DFT results

Task: estimate the r2SCAN result for NaCaN4 in #141.
Answer: net moment 0.0 μB per atom

Task: estimate the HSEsol result for HgCdSi2As4 in #82.
Answer: calculated least direct gap 1.08 eV, calculated band gap with spin-orbit coupling 1.03 eV, density 5.95 g/cm³ and energy above competing phases 1 meV/atom

Q: What does r2SCAN give for CaMn2N2 in #164?
A: The shear modulus is 73 GPa and the Young's modulus is 181 GPa.

Q: What does r2SCAN give for Lu5Ir3(0001) surface in #193?
A: The work function is 3.1 eV.

Task: estimate the r2SCAN result for RaSn in #63.
Answer: bulk modulus 27 GPa

Q: What does HSE06 give for MgMo6O12 in R-3?
A: The calculated band gap is 1.6 eV.

Q: What does rev-vdW-DF2 give for Pb2I3Cl in Pmn21?
A: The energy of formation is -0.8 eV per atom.

Task: estimate the r2SCAN+rVV10 result for CaPbSnTe3 in #44.
Answer: bulk modulus 44 GPa

Task: estimate the r2SCAN with the coupling to phonons result for Ac3ThBi4 in Pm-3m.
Answer: Sommerfeld coefficient γ in r2SCAN 6.99 mJ/(mol K²)

Q: What does r2SCAN give for HfTi4N5(001) surface in #87?
A: The surface energy is 1.5 J/m².

Task: estimate the r2SCAN+rVV10 result for Sn2SeS in #26 (temperature: 300).
Answer: lattice thermal conductivity along c at 300 K by the Boltzmann equation in r2SCAN 1.10 W/(m K)

Q: What does Meep, on r2SCAN+U give for NiV2O6 in C2/m (gap: own, wavelength: 193, period: 100, width: 30, height: 150)?
A: The wire-grid extinction ratio at 193 nm is 33.2 dB and the wire-grid transmittance at 193 nm is 26 %.

Task: estimate the r2SCAN result for LiPd4O5 in #131.
Answer: net moment 0.0 μB per atom

As measured, NiAl (Pm-3m) has a linear thermal expansion coefficient of 14.8 10⁻⁶/K (mean up to 800 C).
Task: estimate the r2SCAN result for B2 nickel monoaluminide.
Answer: share of the positive part of the expansion at 300 K that modes with a negative Grüneisen parameter cancel, by r2SCAN 0.00 % and mean linear thermal expansion at 300 K in the full quasi-harmonic approximation by r2SCAN 12.0 10⁻⁶/K

Task: estimate the r2SCAN result for Zn2TiGeN4 in I-4.
Answer: energy of formation -0.7 eV per atom

Task: estimate the HSE06 result for ScHS in #198.
Answer: calculated band gap 3.3 eV

Q: What does Boltzmann equation in r2SCAN+U give for alpha-ferrous orthosilicate?
A: The share of the lattice thermal conductivity that is tunnelling between modes at 300 K by the Boltzmann equation in r2SCAN+U is 14.00 % and the mean width of the phonons, as a share of their frequency, at 300 K by the Boltzmann equation in r2SCAN+U is 3.20 %.

Q: What does phonons alone in r2SCAN, at 300 K give for Na2Ca2N in #166?
A: The mean free path of electrons at 300 K in r2SCAN, with any correction for spin-orbit coupling is 32.9 nm and the phonon-limited resistivity at 300 K in r2SCAN, with any correction for spin-orbit coupling is 6.49 μΩ cm.

Q: What does r2SCAN give for AuAlSnTe4 in #82?
A: The shear modulus is 17 GPa and the Young's modulus is 42 GPa.

Task: estimate the r2SCAN+rVV10 result for BaInTiNbO6 in #160.
Answer: volume 13 Å³ per atom

In the lab, GeO2 (P42/mnm) shows a thermal conductivity of 52.9 W/(m K) (film, 1100 nm, along c, 300 K, time-domain thermoreflectance).
Task: estimate the HSE06 result for α-PbO2-type GeO2 in Pbcn.
Answer: lattice thermal conductivity along a at 300 K by the Boltzmann equation in HSE06 29.38 W/(m K), lattice thermal conductivity along b at 300 K by the Boltzmann equation in HSE06 24.71 W/(m K), lattice thermal conductivity along c at 300 K by the Boltzmann equation in HSE06 30.64 W/(m K), free path beyond which half of the heat is carried at 300 K by the Boltzmann equation in HSE06 73.2 nm, mean lattice thermal conductivity with one isotope of each element at 300 K by the Boltzmann equation in HSE06 29.31 W/(m K) and share of the heat-carrying phonons' scattering that is by four-phonon collisions at 300 K by the Boltzmann equation in HSE06 1.7 %

Q: What does r2SCAN give for CaPd3Se4 in #223?
A: The mean linear thermal expansion at 300 K in the full quasi-harmonic approximation by r2SCAN is 9.7 10⁻⁶/K, the share of the positive part of the expansion at 300 K that modes with a negative Grüneisen parameter cancel, by r2SCAN is 7 % and the estimated high-temperature thermal pressure coefficient by r2SCAN is 2.49 MPa/K.

Q: What does PBE0 give for Ca4ZrTi3Si4O20 in #2?
A: The calculated band gap with spin-orbit coupling is 5.66 eV and the energy above competing phases is 8 meV/atom.

Q: What does HSE06 give for LaSn3NbW3O16 in #1?
A: The calculated least direct gap is 3.72 eV and the calculated band gap with spin-orbit coupling is 3.57 eV.

Q: What does r2SCAN+rVV10 give for ZrTeSe2 in Pm?
A: The energy of formation is -1.1 eV per atom.

Q: What does HSE06 give for CaHfO3 (calcium hafnate) in #161?
A: The calculated band gap is 6.4 eV.

Task: estimate the HSE06 result for Ta2Fe4ZnSn in P4/mmm.
Answer: calculated band gap 0.0 eV

Q: What does HSE06 give for Li3PbBi3Te7 in #146?
A: The calculated band gap is 1.4 eV.

Q: What does HSE06 with spin-orbit coupling where it matters, at 300 K give for PbSn2PoTe2 in Pnma?
A: The density-of-states mass of the electrons in HSE06 is 0.63 mₑ.

Task: estimate the r2SCAN+rVV10 result for KGeNbO5 in #2.
Answer: energy of formation -2.4 eV per atom

Q: What does the Boltzmann equation for a metal (on r2SCAN's electron-phonon coupling, with PBEsol's spin-orbit correction) give for hexagonal rhenium diboride in #194 (spin-orbit: if heavy)?
A: The phonon-limited resistivity at 300 K is 6.17 μΩ cm, the phonon-limited resistivity at 300 K along the best direction in r2SCAN, with any correction for spin-orbit coupling is 2.98 μΩ cm, the ratio of the highest to the lowest resistivity by direction in r2SCAN, with any correction for spin-orbit coupling is 4.45, the mean free path of electrons at 300 K in r2SCAN, with any correction for spin-orbit coupling is 17.4 nm, the Drude lifetime of the electrons at 300 K in r2SCAN, with any correction for spin-orbit coupling is 21.3 fs and the resistivity at 300 K of a square wire 8 nm wide in r2SCAN, with any correction for spin-orbit coupling is 5.9 μΩ cm.

Task: estimate the HSE06 result for LaB3O6 in C2/c.
Answer: calculated least direct gap 7.40 eV